Calculated properties

- CdNb$_3$ (P4/nmm): r²SCAN elastic shear modulus 30 GPa, Young's modulus 83 GPa
- Ta$_4$CN$_3$ (P6$_3$/mmc): r²SCAN elastic shear modulus 235 GPa, Young's modulus 574 GPa
- Sn$_3$Dy$_4$O$_{12}$ (P$\bar{1}$): r²SCAN elastic shear modulus 82 GPa, Young's modulus 212 GPa
- Sn$_2$ZnNiYb$_2$ (Pmc2$_1$): r²SCAN elastic shear modulus 41 GPa, Young's modulus 103 GPa
- Re$_3$CrN$_2$ (Amm2): r²SCAN elastic shear modulus 137 GPa, Young's modulus 358 GPa
- CaGeB$_2$O$_6$ (R$\bar{3}$): r²SCAN elastic shear modulus 75 GPa, Young's modulus 192 GPa
- Nb$_5$HfGe$_6$Sb$_5$Te (P4mm): r²SCAN elastic shear modulus 79 GPa, Young's modulus 194 GPa
- FeSi (P6/mmm): r²SCAN elastic shear modulus 99 GPa, Young's modulus 244 GPa [expt.: FeSi (P213): shear modulus 116.5 GPa (ultrasonic interferometry with synchrotron X-rays), Young's modulus 310 GPa]
- AlMg$_2$AgS$_4$ (I$\bar{4}$): r²SCAN elastic shear modulus 21 GPa, Young's modulus 58 GPa
- ThScAl (P4mm): r²SCAN elastic shear modulus 41 GPa, Young's modulus 102 GPa
- rutile TiO2 (P42/mnm): r2SCAN+rVV10 elastic shear modulus 118 GPa, Young's modulus 305 GPa [expt.: shear modulus 108.1 GPa (rutile, isotropic polycrystalline average), Young's modulus 290 GPa (rutile)]
- BaY2O4 (Pnma): r²SCAN elastic shear modulus 64 GPa, Young's modulus 163 GPa [expt.: Young's modulus 108 GPa (orthorhombic)]
- chalcopyrite InAuTe$_2$: r2SCAN+rVV10 elastic shear modulus 15 GPa, Young's modulus 42 GPa
- ErNi2B2 (C2/c): r²SCAN elastic shear modulus 74 GPa, Young's modulus 196 GPa
- Be3GePN5 (C2): r²SCAN elastic shear modulus 175 GPa, Young's modulus 417 GPa
- As9S7 (P1): r2SCAN+rVV10 elastic shear modulus 7 GPa, Young's modulus 17 GPa